Calculated properties

## YLaAl2O6 (R-3)
DFT (PBEsol) results
elastic constant C13: 71.64 GPa
elastic constant C33: 263.3 GPa
elastic constant C44: 45.87 GPa
Voigt-Reuss-Hill Poisson ratio ν_VRH: 0.297
longitudinal wave velocity of the polycrystalline aggregate: 7.119 km s⁻¹
aggregate shear-wave velocity V_S: 3.822 km s⁻¹

## ordered Mg0.25Cd0.25Zn0.5Te0.75Se0.25 (Cm)
hybrid DFT (HSE06) results
remark: doubtful: it includes the strain energy of another functional's geometry
ΔH_mix relative to MgCdZn2Te4 (I-42m) and MgCdZn2Se4 (I-42m): 9.420 meV atom⁻¹

## WPd3 (I4/mmm), uniaxial [110] strain of +2%, laterally clamped
PET-OMAD-S (machine-learned potential) results
ΔE vs. the undeformed cell: 6.869 meV atom⁻¹
uniaxial stress (+ tensile, − compressive): 7.212 GPa

## Ca2AlN4 (I4/mmm)
RPA@r²SCAN results
ΔH_f: -0.04 eV per atom

## RbAgS (P63/mmc)
MN15 results
calculated direct band gap: 2.739 eV

## Al2TaC3 (P-3m1), +2% biaxial (10-10) strain at constant perpendicular cell length
hybrid DFT (HSE06) results
lowest q = 0 optical phonon frequency ν_opt (minus sign if imaginary): -43.48 cm^-1

## rhombohedral barium bismuth oxide (R-3), +0.75% equibiaxial strain in (11-20)
DFT (PBEsol) results
mean in-plane stress (negative in compression): 0.544 GPa

## WPd2Ag (P4/mmm)
DFT (PBEsol) results
density of states within about 0.2 eV of the Fermi energy: 0.489 states/eV per atom
average electron speed at the Fermi level: 5.884 10⁵ m/s
Hill-averaged shear modulus G_H: 80.42 GPa
polycrystalline Young's modulus (Hill): 212.5 GPa
elastic constant C11: 366.4 GPa
elastic constant C12: 93.76 GPa

## ZnSc2SnN4 (I-4)
DFT (r2SCAN) results
lowest q = 0 optical phonon frequency ν_opt (minus sign if imaginary): 156.4 cm^-1
average electronic part of the relative permittivity: 6.188
long-wavelength index of refraction (isotropic average): 2.488
refractive index difference n_e − n_o: 0.003

## Ca4NAsTe (Cmcm)
PET-OMat-S (machine-learned potential) results
compression modulus: 49 GPa

## Ca3S2Te (P-3m1)
PET-OMAD-S+D3(BJ) (machine-learned potential) results
elastic constant C44: 48.94 GPa
Voigt-Reuss-Hill Poisson ratio ν_VRH: 0.232
longitudinal wave velocity of the polycrystalline aggregate: 5.434 km s⁻¹
aggregate shear-wave velocity V_S: 3.210 km s⁻¹
Debye temperature (elastic): 367.5 K

## GaAl2BN4 (I-42m), at 3 GPa
HSE06+BSE results
BSE refractive index at 589 nm: 2.287

## ZrTi2N3 (P4/mmm)
DFT (PBEsol) results
lowest q = 0 optical phonon frequency ν_opt (minus sign if imaginary): 111.1 cm^-1

## VAsO5 (vanadium(V) oxide arsenate) (P4/nmm)
BEEF-vdW results
hole effective mass m_h* harmonically averaged over directions: 2.140 m_0

## GaN (gallium mononitride)
DFT (PBEsol) results
elastic constant C33: 383.1 GPa
elastic constant C44: 92.13 GPa
Voigt-Reuss-Hill Poisson ratio ν_VRH: 0.259
Vickers hardness predicted by an empirical model: 16.34 GPa
longitudinal wave velocity of the polycrystalline aggregate: 7.374 km s⁻¹
aggregate shear-wave velocity V_S: 4.205 km s⁻¹
experiment: C33 = 387 GPa (wurtzite, 300 K), C44 = 105 GPa (wurtzite), Poisson's ratio = 0.255 (isotropic average of measured elastic constants), nanoindentation hardness = 15.5 GPa (wurtzite, 300 K), longitudinal speed of sound = 8 km/s (wurtzite), transverse speed of sound = 4.44 km/s (from the single-crystal elastic constants)

## RbNa2SbO4 (I-42m)
DFT (r2SCAN) results
cell parameter a: 5.951 Å
unit cell dimension c: 7.658 Å
density: 3.884 g/cc
mean nearest-neighbour distance: 2.121 Å